{"compound": "Mg4LiB3N6", "space_group": "Im-3m", "method": "DFT (PBEsol)", "remark": "doubtful", "static dielectric constant": 23.8}
{"compound": "ordered In0.625Al0.375Te", "space_group": "C2", "method": "PET-OMat-S (machine-learned potential)", "shear modulus (Hill average) [GPa]": 12.52, "Young's modulus (Hill average) [GPa]": 30.99, "highest zone-centre vibration of the computed cell [cm⁻¹]": 297.3, "Poisson's ratio (Hill average)": 0.237, "longitudinal speed of sound in a polycrystal [km/s]": 2.601, "transverse speed of sound in a polycrystal [km/s]": 1.526}
{"compound": "MgZnTe2", "space_group": "P3m1", "system": "(11-20) surface, 8.8 Å film", "method": "HSE06@PBE", "electron affinity [eV]": 3.01}
{"compound": "vacancy-ordered double perovskite rubidium hexachlorotellurate(IV)", "method": "r2SCAN meta-GGA", "volume [Å³ per atom]": 30.2, "observed": "volume = 29.66 Å³/atom (diffraction)"}